HSE06 hybrid DFT gives PbMn2O6 in P-31m (remark: not the ground state) a calculated VBM–CBM gap of 1.9 eV. HSE06 hybrid DFT gives CdZn4Te5 in P3m1 a calculated VBM–CBM gap of 1.9 eV. GW (G0W0 from r2SCAN) predicts that chalcostibite CuSbS2 in Pnma (-0.5% uniaxial strain along [001]) has a calculated VBM–CBM gap of 1.1 eV. Measurements on CuSbS2 (Pnma) find an optical gap of 1.4 eV (taken as an indirect edge, at an unstated temperature, by diffuse reflectance, on a powder). r2SCAN meta-GGA gives CaBi2SnO6 in R3 (-0.5% uniaxial strain along [11-20]) a calculated VBM–CBM gap of 3.5 eV.